DFT results

With G0W0 with spin-orbit coupling, we obtain for the lithium yttrium tin fluoride Li₃Y₃SnF₁₆ [P-4, tetragonal] a calculated energy gap of 10.02 eV.
Calculations on Sr2Zn2TiN4 [Pbcn] with r2SCAN meta-GGA yield a density of 5.33 g/cm³, an E_compound − E_competing phases of 70 meV per atom and an atomization energy per atom of 4.26 eV/atom.
With r2SCAN meta-GGA, we obtain for IrSiO₄ [Cmcm, orthorhombic] a largest local moment of 0.39 μ_B, a magnetisation μ_0M of 0.00 T and an energy gain of the FM state over the most stable alternative spin configuration of -5 meV per magnetic atom.
With PBE0, we obtain for B₂O₃ [P3₂, trigonal] a V/N of 7.3 Å3/atom. Measurements on B2O3 (P3121) find a volume of 9.05 Å³/atom (diffraction).